DFT results

Task: estimate the PBEsol result for a two-dimensional (2D) nanosheet of magnesium diiodide (MgI2).
Answer: electron affinity 2.76 eV

Q: What does rSCAN give for spinel CoCr2O4 (Fd-3m) (remark: doubtful: it includes the strain energy of another functional's geometry)?
A: The formation energy is -2.14 eV/atom.
Experimentally, it has a formation enthalpy of -342.1 kcal/mol, or -2.119 eV/atom (298 K).

Q: What does revPBE give for CrTiCN (Cm) (at 4.5 GPa)?
A: The density of states within about 0.4 eV of the Fermi level is 0.339 states/eV per atom and the largest spin moment on one atom is 1.685 μB.

Task: estimate the r2SCAN result for tetragonal ordered Sc0.6In0.4N (I4/mmm).
Answer: lowest optical phonon at the zone centre (negative if imaginary) 99.68 cm⁻¹

Task: estimate the HSE06@PBE result for Li4AlGa3O8 (P1) (-2.4% biaxial strain in the (001) plane).
Answer: calculated band gap 5.50 eV

Task: estimate the PBE result for hexagonal silicon dioxide (SiO2) (P6322) (at 6 GPa).
Answer: lattice constant a 4.798 Å, lattice constant c 8.568 Å, density 2.336 g/cm³, mean distance to the nearest neighbour 1.608 Å, shortest distance from Si to its first shell of neighbours 1.598 Å and longest distance from Si to its first shell of neighbours 1.619 Å
In experiments on SiO2 (α-tridymite) at ambient pressure, the density is 2.26 g/cm³. In experiments on SiO2 (β-tridymite (intermediate), P6322) at ambient pressure, a = 5.01 Å.

Q: What does PBEsol give for orthorhombic hafnium germanate (HfGeO4) (P21212)?
A: The electron effective mass is 0.44 m_e.

Task: estimate the PET-OMat-S (machine-learned potential) result for L12 PtNi3 (Pm-3m) (on the lattice of MnNi3).
Answer: shear modulus (Hill average) 115.6 GPa, Young's modulus (Hill average) 305.5 GPa, elastic constant C11 379.4 GPa, elastic constant C12 237.3 GPa and elastic constant C44 160.3 GPa

Q: What does PBE+U give for orthorhombic Na3Cr2Co2O8 (Pmmn)?
A: The largest spin moment on one atom is 2.830 μB.

Q: What does PBEsol give for trigonal Cr2NbMoN4 (P3m1)?
A: The volume is 9.1 Å³/atom.

Q: What does HSE06@PBE give for alpha-trisilicon tetranitride (-0.5% biaxial strain in the (0001) plane)?
A: The calculated smallest direct gap is 6.267 eV.
Experimentally, unstrained Si3N4 (P31c) has an optical gap of 5.6 eV (powder, diffuse reflectance edge).

Task: estimate the LDA result for tetragonal Co4BC (I422) (spins ferromagnetic) (remark: doubtful).
Answer: formation energy -0.01 eV/atom